We ran HSE06+D3(BJ) on rhombohedral CoRh$_{3}$O$_{8}$ (R$\bar{3}$m) and found that its theoretical VBM–CBM gap is 0.00 eV.

When unstrained Fe2CoGe (F-43m) is measured, the saturation moment per atom is 1.35 μB (polycrystal, 5 K, SQUID magnetometry at 5 T). When tetragonal Fe$_{2}$CoGe (P4/mmm) (+0.5% (100) biaxial strain) is calculated with r²SCAN+rVV10, the total magnetic moment per atom is 1.81 μ_B/atom.

We ran r²SCAN on RuNi2Cu (P-6m2) and found that its formation enthalpy is 0.14 eV per atom.

We ran GGA-PBEsol on orthorhombic Bi$_{2}$WO$_{6}$ (Aea2) (under 6 GPa) and found that its lowest zone-center optical phonon frequency (negative if imaginary) is -105.0 cm^-1, its average electronic part of the relative permittivity is 6.767 and its long-wavelength refractive index n$_{∞}$ averaged over polarisation directions is 2.601.

When tetragonal CuTaAl$_{6}$ (P4/mmm) (at the lattice parameters of TiTaAl$_{6}$) is calculated with HSE, the theoretical VBM–CBM gap is 0.00 eV.

We ran r²SCAN on monoclinic ordered Cs$_{1.5}$Rb$_{0.5}$CuAs$_{0.5}$P$_{0.5}$ (Pm) (remark: doubtful) and found that its average electronic part of the relative permittivity is 6.109 and its long-wavelength refractive index n$_{∞}$ averaged over polarisation directions is 2.472.

When tetragonal CuAlTe$_{2}$ (I$\bar{4}$2d) is calculated with HSE (remark: doubtful: it includes the strain energy of another functional's geometry), the formation enthalpy is -0.51 eV per atom.

We ran HSE on Au4BC (P4/mmm) and found that its lowest zone-center optical phonon frequency (negative if imaginary) is -199.0 cm^-1.

We ran WC on Sr4HfGe3O12 (P-1) (remark: doubtful: it includes the strain energy of another functional's geometry) and found that its formation enthalpy is -2.68 eV per atom.

We ran r²SCAN on rhombohedral AgGeP (R3m) (at the lattice parameters of AuGeP) and found that its theoretical smallest valence-to-conduction band gap at the same k-point is 1.460 eV.

When orthorhombic BeMg$_{3}$Se$_{2}$Te$_{2}$ (Pmm2) is calculated with HSE, the lowest zone-center optical phonon frequency (negative if imaginary) is 42.78 cm^-1.

We ran HSE06+BSE on MgZrO3 (R-3) (on the lattice of MgTiO3) and found that its lowest direct exciton binding energy is 0.873 eV, its E$_{opt}$ (first bright exciton) is 5.411 eV and its refractive index at λ = 589 nm from the Bethe–Salpeter equation is 2.088.

When orthorhombic MgSn$_{5}$ (Cmmm) is calculated with AM05, the density of states within about 0.2 eV of the Fermi energy is 0.459 states/eV per atom.

We ran TPSS on ScMnGe (P-62m) and found that its density of states within about 0.4 eV of the Fermi energy is 0.887 states/eV per atom, its spin polarization near E$_{F}$ is -29.26 % and its largest atomic spin magnetic moment is 3.091 μB.

We ran DFT-LDA on cubic SrCaAgBi (F$\bar{4}$3m) and found that its bulk modulus B is 44 GPa.

We ran r²SCAN on monoclinic ordered La$_{2}$Ga$_{2}$Se$_{0.5}$S$_{0.5}$ (C2/m) and found that its formation enthalpy is -1.47 eV per atom.